Computed values

Compound  Space group  System  Functional  Remark  Result  measured
zinc-blende AlAs  F-43m  -  GW (G₀W₀@PBE)  -  calculated VBM–CBM gap 2.09 eV  band gap = 2.16 eV
AgPO3  R3m  -  DFT-PBEsol  without LO-TO splitting  top zone-centre optical mode 1202 1/cm  -
PbSO4  Pmn21  -  r²SCAN+rVV10  -  lowest optical phonon frequency at Γ (imaginary shown as negative) 28.90 1/cm  -
Sn2GeSi  R3m  +3.6% biaxial strain in the (0001) plane  DFT-PBEsol  -  volume 29.7 Å^3/atom  -
wurtzite AlP  -  -  GW (G₀W₀@PBE)  -  calculated VBM–CBM gap 2.76 eV  AlP (F-43m): band gap = 2.45 eV (300 K, indirect absorption edge)
B1 CdSe  -  initially in the B1 phase  r²SCAN+D3(BJ)  -  relative energy vs. the wurtzite polymorph 68.18 meV/atom  -
PbSnS2  -  sheet, +1.5% biaxial strain in its plane  HSE06@PBE  doubtful  ionisation energy 5.24 eV  -
rock-salt InN  Fm-3m  at p = 3 GPa  DFT-r2SCAN  -  bulk modulus B 201 GPa  InN (rocksalt, Fm-3m) at ambient pressure: bulk modulus = 170 GPa
VTa2N3  P-6  -2.25% biaxial strain parallel to (0001)  DFT (LDA)  -  total energy per atom referenced to zero strain 24.44 meV/atom; mean biaxial stress (tension positive) -17.10 GPa  -
TiWRuPt  P4mm  -  DFT-PBEsol  -  N(E) within ~0.2 eV of E_F 0.798 states/eV per atom; Fermi velocity averaged over the Fermi surface 3.330 10⁵ m/s  -
Pt3NaB  P6/mmm  -  SevenNet-0 (machine-learned potential)  -  formation energy per atom -0.45 eV/atom  -
Ta2O5  Pmmn  -  SevenNet-l3i5 (machine-learned potential)  -  structural energy difference relative to the C2/m form -104.7 meV/atom  -